Calculated properties

Ir7Pd2 (P-62m) by DFT (r2SCAN) (remark: without LO-TO splitting) -> highest-frequency Γ mode without LO–TO splitting 220 cm-1
monoclinic Sr2YScAg4Zn4 (C2/m, No. 12) by DFT (r2SCAN) -> E_f -0.29 eV atom⁻¹
tetragonal TiFe2In (P4/mmm, No. 123) by WC -> total magnetic moment per atom 0.78 Bohr magnetons per atom
tetragonal Sr2ZnH6 (I4/mmm, No. 139) by DFT (PBEsol) -> conduction-band effective mass 0.41 m0
orthorhombic WCo5 (Cmmm, No. 65), (001) in-plane biaxial strain of -1.2% by PBEsol+DMFT -> largest paramagnetic-state d-shell local moment at long times 0.357 μ_B, instantaneous d-shell moment (maximum over sites) 1.492 μ_B, mass enhancement m*/m 1.627
Sn2GeSe6, 2D form, biaxial strain ε∥ = +1% by PBEsol+D3(BJ) -> E_vac − E_VBM 5.80 eV
Fe6NO (R-3) by r2SCAN+rVV10 -> total magnetic moment per atom 2.19 Bohr magnetons per atom
rutile VO2 (P42/mnm) by MACE-MPA-0 (machine-learned potential) -> highest phonon frequency at q = 0 for the cell used in the calculation 704.8 cm-1
triclinic C6Al2Cl10N2S4 (P-1, No. 2), at 1.5 GPa by r2SCAN+D3(BJ) -> cell volume per atom 20.0 Å³ per atom; vs experiment: C6Al2Cl10N2S4 (P-1) at ambient pressure: volume 22.63 Å³/atom (293 K, diffraction)
monoclinic CdBi2O4 (C2/m, No. 12) by hybrid DFT (HSE06) -> cell volume per atom 16.4 Å³ per atom; vs experiment: CdBi2O4 (I41/amd): volume 17.49 Å³/atom (293 K, diffraction)
tetragonal MgScAlTe4 (I-4, No. 82) by PET-OMAD-S (machine-learned potential) -> compression modulus 24 GPa
Zn2GeVP4 (I-4), on the lattice of Zn2GeSiP4 by DFT (r2SCAN) -> mean NN distance 2.308 Å, mean V-site bond distance (CN = 4) 2.291 Å
HgSe (P3221), +2.4% uniaxial strain along [1-100], other dimensions held by TASK -> theoretical energy band gap 2.17 eV; vs experiment: unstrained HgSe (F-43m): band gap 0.0 eV (zero-gap material)
trigonal SnMo2Se8 (P-3m1, No. 164) by r2SCAN+D3(BJ) -> mass per unit volume 5.042 g/cm3, mean NN distance 2.363 Å, a-axis length 7.992 Å, unit cell dimension c 5.612 Å, mean Sn-site bond distance (CN = 6) 2.909 Å
tetragonal CoCuAl (I4mm, No. 107), at 8 GPa by DFT (PBEsol) -> cell volume per atom 11.0 Å³ per atom
rhombohedral ZrTiSnS6 (R3, No. 146), (0001) in-plane biaxial strain of -1% by rev-vdW-DF2 -> cell volume per atom 21.3 Å³ per atom
GaSe (P63/mmc) by DFT (PBEsol) -> density of states N(E) averaged over approximately EF ± 0.2 eV 0.391 states/eV per atom, average Fermi velocity 6.764 10⁵ m/s, relative total energy (I4/mmm phase taken as zero) 85.35 meV atom⁻¹
nickelphosphide (Ni3P) by AM05 -> density of states N(E) averaged over approximately EF ± 0.4 eV 0.650 states/eV per atom
monoclinic HfZrMo4O16 (C2, No. 5), (001) in-plane biaxial strain of +0.5% by DFT (r2SCAN) (remark: doubtful) -> directionally averaged hole effective mass (harmonic mean) 2.075 m0
monoclinic WMoSSe3 (Pm, No. 6), -1.6% [010] uniaxial strain by MACE-MPA-0+D3(BJ) (machine-learned potential) -> cell volume per atom 19.8 Å³ per atom
trigonal Ge4SiC (P3m1, No. 156), (0001) in-plane biaxial strain of -3% by PET-MAD-S 1.6 (machine-learned potential) -> cell volume per atom 17.5 Å³ per atom
cubic TaCoNiPt (F-43m, No. 216) by PET-OMat-S (machine-learned potential) -> E_f -0.29 eV atom⁻¹
orthorhombic Pb3ZrTiRuO9 (Amm2, No. 38) by hybrid DFT (HSE06) -> density of states N(E) averaged over approximately EF ± 0.4 eV 0.060 states/eV per atom, spin polarization near the Fermi level -99.98 %, highest spin moment of any atom 1.243 μ_B
In2Al3AsBi4 (R3m) by PBEsol+D3(BJ) -> theoretical energy band gap 0.00 eV